{"formula": "rocksalt sodium bromide", "sg": "Fm-3m, #225", "xc": "optB86b-vdW", "cell volume per atom [Å3/atom]": 26, "observed": "volume 26.65 Å³/atom (305 K, diffraction)"}
{"formula": "monoclinic samarium orthophosphate", "xc": "r2SCANh", "cell volume per atom [Å3/atom]": 12, "observed": "volume 11.76 Å³/atom (diffraction)"}
{"formula": "orthorhombic Sn3MgCs2Se8", "sg": "P2_12_12_1, #19", "xc": "revPBE", "remark": "it relaxed far from the starting structure", "cell volume per atom [Å3/atom]": 43, "observed": "volume 33.29 Å³/atom (293 K, diffraction)"}
{"formula": "magnesite (MgCO3)", "sg": "R-3c", "xc": "r2SCAN+D3", "cell volume per atom [Å3/atom]": 9, "observed": "volume 9.31 Å³/atom (diffraction)"}
{"formula": "AlB2-type manganese diboride", "sg": "P6/mmm, #191", "xc": "rVV10", "cell volume per atom [Å3/atom]": 8, "observed": "volume 7.92 Å³/atom (diffraction)"}
{"formula": "calcite-type FeBO3", "sg": "R-3c", "xc": "r2SCAN+U", "cell volume per atom [Å3/atom]": 9, "observed": "volume 8.95 Å³/atom (diffraction)"}
{"formula": "tetragonal calcium acetylide (CaC2)", "sg": "I4/mmm, #139", "xc": "vdW-DF3-opt2", "cell volume per atom [Å3/atom]": 16, "observed": "CaC2 (P-1): volume 16.32 Å³/atom (diffraction)"}
{"formula": "SnF4", "sg": "I4/mmm", "xc": "vdW-DF2", "cell volume per atom [Å3/atom]": 14, "observed": "volume 13.01 Å³/atom (diffraction)"}
{"formula": "triclinic InHg7S6Cl5", "sg": "P-1, #2", "xc": "SCAN", "cell volume per atom [Å3/atom]": 26, "observed": "volume 25.02 Å³/atom (293 K, diffraction)"}
{"formula": "eulytine (bismuth orthosilicate)", "xc": "PBE0", "cell volume per atom [Å3/atom]": 15, "observed": "volume 14.28 Å³/atom (diffraction)"}
{"formula": "PbF2", "sg": "Fm-3m", "xc": "r²SCAN", "cell volume per atom [Å3/atom]": 17, "observed": "volume 17.46 Å³/atom (diffraction)"}
{"formula": "tetragonal PbLi2GeS4", "sg": "I-42m, #121", "xc": "revPBE+D3", "cell volume per atom [Å3/atom]": 20}
{"formula": "monoclinic aluminum triiodide (AlI3)", "sg": "P2_1/c, #14", "xc": "r2SCAN+rVV10", "cell volume per atom [Å3/atom]": 41, "observed": "volume 41.17 Å³/atom (diffraction)"}
{"formula": "tetragonal Ag2Gd", "sg": "I4/mmm, #139", "xc": "vdW-DF2", "cell volume per atom [Å3/atom]": 25, "observed": "volume 21.84 Å³/atom (diffraction)"}
{"formula": "LiAlSi2O6", "sg": "C2/c", "xc": "r2SCAN0", "cell volume per atom [Å3/atom]": 10, "observed": "volume 9.72 Å³/atom (diffraction)"}
{"formula": "TbIG garnet", "xc": "BEEF-vdW", "cell volume per atom [Å3/atom]": 12, "observed": "volume 12.02 Å³/atom (diffraction)"}
{"formula": "cubic Laves phase Fe2Y", "xc": "r²SCAN", "cell volume per atom [Å3/atom]": 17}
{"formula": "rhombohedral indium(III) fluoride (InF3)", "sg": "R-3c, #167", "xc": "r2SCANh", "cell volume per atom [Å3/atom]": 15, "observed": "volume 15.19 Å³/atom (diffraction)"}
{"formula": "tetragonal Au2Lu", "sg": "I4/mmm, #139", "xc": "B3LYP", "cell volume per atom [Å3/atom]": 21}
{"formula": "rock-salt MnO", "sg": "Fm-3m", "xc": "vdW-DF2", "cell volume per atom [Å3/atom]": 12, "observed": "volume 10.96 Å³/atom (diffraction)"}
{"formula": "MnP-type platinum monogermanide", "xc": "PET-OMATPES (a learned potential that was trained on r2SCAN), at its own relaxed structure and not DFT's", "cell volume per atom [Å3/atom]": 16, "observed": "volume 16.08 Å³/atom (diffraction)"}
{"formula": "rhombohedral sulphur", "xc": "AM05", "remark": "it relaxed far from the starting structure", "cell volume per atom [Å3/atom]": 109, "observed": "volume 23.56 Å³/atom (183 K, diffraction)"}
{"formula": "spinel cadmium selenochromite", "sg": "Fd-3m, #227", "xc": "revPBE+D3", "remark": "D3 may have made this false", "cell volume per atom [Å3/atom]": 21, "observed": "volume 22.07 Å³/atom (diffraction)"}
{"formula": "fluorite zirconium oxide", "xc": "BEEF-vdW", "cell volume per atom [Å3/atom]": 11, "observed": "volume 10.99 Å³/atom (diffraction)"}